First-principles data

Task: estimate the hybrid DFT (HSE06) result for Cs2Cu3ZrF12 [R-3m].
Answer: calculated smallest valence-to-conduction band separation at the same k-point 4.73 eV and density ρ 4.11 g/cm^3

Q: What does the RPA on formation and cohesion (on PBEsol's orbitals) give for Rh2Si [Pnma, No. 62]?
A: The formation energy in the random phase approximation is -0.68 eV/atom and the cohesive energy E_coh from ACFDT-RPA is 5.74 eV/atom.

Q: What does r2SCAN+rVV10 give for cesium hexaiodohafnate (Cs2HfI6) [Fm-3m, No. 225]?
A: The density ρ is 5.16 g/cm^3, the energy above the convex hull of competing phases is -69 meV atom⁻¹ and the cohesive energy is 3.34 eV/atom.

Q: What does DFT (r2SCAN) give for ZrTaCo2H6 [Amm2, No. 38]?
A: The atomic volume is 7.4 Å3/atom.

Q: What does r2SCAN+D4 give for (PHF2)(PF3) [P1]?
A: The magnetic moment per atom is 0.00 μB per atom.

Task: estimate the hybrid DFT (HSE06) result for trisilver arsenate (Ag3AsO4) [R3c, No. 161].
Answer: calculated bandgap 1.43 eV
Experiment gives Ag3AsO4 (P-43n) an optical gap of 1.55 eV (from a Tauc plot for direct transitions, at an unstated temperature, by diffuse reflectance, on a powder).

Q: What does DFT (r2SCAN) give for K2WTcO6 [P-6m2, No. 187]?
A: The E_f is -2.10 eV/atom.

Q: What does DFT (PBE) give for TiAuB [P-3m1, No. 164]?
A: The atomic volume is 13.2 Å3/atom.

Q: What does hybrid DFT (HSE06) give for NbI2Br2 [C2/m, No. 12]?
A: The calculated smallest valence-to-conduction band separation at the same k-point is 0.71 eV.

Q: What does DFT (r2SCAN) give for LiTlZnSe2 [P3m1, No. 156]?
A: The density ρ is 6.01 g/cm^3, the energy above the convex hull of competing phases is 28 meV atom⁻¹ and the cohesive energy is 2.91 eV/atom.

Q: What does G0W0 from r2SCAN give for Li2AgVS4 [P-42m, No. 111]?
A: The smallest vertical quasi-particle gap at the G₀W₀ level with an r²SCAN reference is 3.15 eV and the r2SCAN-based G0W0 direct–fundamental gap difference is 0.16 eV.

Q: What does r2SCAN+rVV10 give for HfSiCl [P4/nmm, No. 129]?
A: The E_f is -1.00 eV/atom.

Task: estimate the r2SCAN+U result for AgVF7 [P21, No. 4].
Answer: density ρ 3.56 g/cm^3, energy above the convex hull of competing phases 37 meV atom⁻¹ and electronic density of states at the Fermi level N(EF) 0.26 per eV per atom

Task: estimate the DFT (r2SCAN) result for Sr4FeSnO8 [P4/mmm, No. 123] (remark: the magnetic order is undecided).
Answer: max. atomic moment 3.12 μ_B, Js 0.23 T, abs(P(EF)) 29 % and FM stabilisation energy against the most favourable competing order 0.0 meV per magnetic atom

Task: estimate the r2SCAN+U result for Li4Ni3Fe4O11 [Cm].
Answer: density ρ 5.13 g/cm^3 and energy above the convex hull of competing phases 28 meV atom⁻¹

Task: estimate the r2SCAN+U result for Ni5F12 [P312, No. 149].
Answer: E_f -2.06 eV/atom